Calculated properties

GGA-PBE gives rhombohedral cadmium copper oxide CdCuO2 [R3m, No. 160] (uniaxial strain ∥ [0001]: +1%, transverse dimensions constant) a net moment of 0.13 μB per atom.

GGA-PBEsol gives rhombohedral molybdenum nitride Mo2N [R-3m, No. 166] (-0.75% [0001] uniaxial strain) a density of states within about 0.2 eV of the Fermi level of 0.567 states/eV per atom, a mean Fermi velocity of 4.187 10⁵ m/s, an energy relative to the unstrained cell of 0.848 meV/atom and a uniaxial stress, positive in tension of -2.855 GPa.

GGA-PBE gives a free-standing 2D crystal of ordered Zr0.5Ti0.5Se2 (in-plane ε_xx = ε_yy = -0.8%) a mean distance to the nearest neighbour of 2.601 Å, a height between the outermost atoms of 3.207 Å, a shortest distance from Zr to its first shell of neighbours of 2.677 Å and a longest distance from Zr to its first shell of neighbours of 2.678 Å.

PBE+U gives a free-standing 2D crystal of nickel oxide NiO (in-plane uniaxial ε = +2.4%, ⊥ shortest lattice translation) (remark: doubtful) an ionization potential of 3.60 eV.

PET-MAD-S 1.6 (machine-learned potential) gives AuSbS2 [P3m1] a volume of 26.2 Å³ per atom.

optB88-vdW predicts that Zr4S5Se3 [Pm] has a computed band gap of 0.23 eV.

PET-MAD-S 1.6 (machine-learned potential) gives rock-salt CaS a volume of 23.2 Å³ per atom. When it is measured, the volume is 23.03 Å³/atom (diffraction).

GGA-PBE predicts that tetragonal intermetallic LuFeIn3 [P4/mmm, No. 123] has a largest spin moment on one atom of 2.290 μB.

SevenNet-0 (machine-learned potential) gives YTaN2F2 [P-4m2] (remark: without LO-TO splitting) a top optical phonon of 604 cm⁻¹.

PBE0@PBE predicts that rhombohedral ordered InSe0.75S0.25 [R3m, No. 160] ((0001) biaxial strain, ε = -2.4%) has a computed smallest direct gap of 1.866 eV.

GGA-PBEsol gives monoclinic barium strontium titanium oxide BaSrTi2O6 [Pm, No. 6] (+2.25% [010] uniaxial strain) (remark: doubtful: the cells may differ in a second way, such as a distortion that only some of them made, so their differences needn't come from the stated change) a mean electron mass of 0.58 electron masses.

GGA-PBE predicts that monoclinic InAuH2O4 [Pm, No. 6] has a density of 7.474 g/cm³, a mean distance to the nearest neighbour of 1.432 Å, a lattice constant a of 4.559 Å, a lattice constant b of 3.539 Å, a lattice constant c of 5.206 Å and a β of the conventional cell of 92.28 °.